First-principles data

| Formula | Space group | Case | Theory | Remark | VBM depth below vacuum [eV] | experiment |
|---|---|---|---|---|---|---|
| AlN | F-43m | (110) surface, 9.3 Å film | GGA-PBE | - | 5.66 | AlN (P63mc): ionisation energy = 9.5 eV (air-exposed epitaxial film, unchanged after sputter and anneal, synchrotron ARUPS) |
| chalcopyrite CuInSe2 | I-42d | (110) surface, 4.1 Å film | GGA-PBEsol | - | 5.35 | CuInSe2 (I-42d): ionisation energy = 5.65 eV (single crystal, (011) face, photoelectron spectroscopy) |
| InAlSe3(11-20) surface | #161 | 6.6 Å film | HSE06@PBE | - | 6.21 | - |
| alpha-quartz SiO2 | P3121 | (0001) surface, 7.3 Å film | PBE0@PBE | - | 10.27 | SiO2 (amorphous): ionisation energy = 9.4 eV |
| perovskite yttrium orthoscandate(100) surface | - | 11.5 Å film | GGA-PBE | - | 5.86 | - |
| yttrium monoaluminate(11-20) surface | #167 | 5.3 Å film | GGA-PBEsol | - | 6.32 | - |
| alpha-hafnium nitride bromide | - | two-dimensional (2D) nanosheet, 2 layers | PBE+D3(BJ) | - | 6.09 | - |
| scheelite-type zirconium(IV) silicate(001) surface | - | 5.2 Å film | GGA-PBEsol | - | 7.42 | - |
| alpha-lithium aluminium oxide(11-20) surface | #166 | 11.2 Å film | r²SCAN | - | 6.07 | - |
| GaAl4As5 | Imm2 | (100) surface, 6.0 Å film | PBE+D3 | doubtful: the cell isn't fully relaxed | 5.14 | - |
| InGaS2 | #160 | two-dimensional (2D) nanosheet, 3 layers | revPBE+D3(BJ) | doubtful | 6.08 | - |
| magnesium diiodide | - | Br_{I} center in a sheet, 1 in 24 | HSE06 | - | 7.16 | - |
| orthorhombic germanium(II) sulfide | - | two-dimensional (2D) nanosheet, 3 layers | HSE06@PBE | - | 5.29 | GeS (orthorhombic (GeS-type, Pnma)): ionisation energy = 5.7 eV (photoemission) |
| InGaS2Te(010) surface | #44 | 15.0 Å film | HSE06 | - | 5.73 | - |
| hafnium zirconate(100) surface | #4 | 10.1 Å film | r²SCAN | - | 7.39 | - |
| InGaSb2 | - | slab model of the (11-20) surface, about 9 Å thick | LDA | - | 4.84 | - |
| sodium yttrium sulfide(11-20) surface | #166 | 9.8 Å film | GGA-PBEsol | - | 4.73 | - |
| thenardite (disodium sulfate) | - | (010) surface, 12.2 Å film | HSE06@PBE | - | 7.81 | - |
| Zr3TiSe8 | #25 | two-dimensional (2D) nanosheet, 2 layers | r²SCAN | doubtful | 6.11 | - |
| Hf2N2O(100) surface | #12 | 4.4 Å film | r²SCAN | - | 5.04 | - |
| PtAsBr | P3m1 | sheet, 1 layer | PBE+D3(BJ) | doubtful | 5.51 | - |
| Mg2SSe(11-20) surface | #166 | 7.5 Å film | GGA-PBEsol | - | 5.16 | - |
| HfPtS4 | #10 | two-dimensional (2D) nanosheet, 2 layers | PBE+D3(BJ) | doubtful: the cells may differ in a second way, such as a distortion that only some of them made, so their differences needn't come from the stated change | 6.10 | - |
| InGa5As6 | Cm | (010) surface, 18.6 Å film | GGA-PBE | - | 4.89 | - |
| chromatite (calcium chromate(VI)) | - | (110) surface, 13.0 Å film | B3LYP | doubtful | 8.72 | - |
| Sn2ZnO3 | #11 | two-dimensional (2D) nanosheet, 2 layers | PBE+D3 | - | 4.23 | - |
| InGaAs2(11-20) surface | #156 | 6.3 Å film | optB88-vdW | - | 5.29 | - |
| InSe | - | sheet | PBE+D3(BJ) | - | 5.97 | - |
| gallium sesquioxide | - | slab model of the (100) surface, about 12 Å thick, with Al for the outermost Ga | HSE06 | - | 7.96 | - |
| InGa2Al2As5 | R3m | (11-20) surface, 6.2 Å film | GGA-PBEsol | - | 5.17 | - |
| r-boron nitride | #160 | two-dimensional (2D) nanosheet, 2 layers | HSE06 | doubtful | 6.56 | - |
| In2AsP(11-20) surface | #156 | 8.4 Å film | LDA | - | 5.36 | - |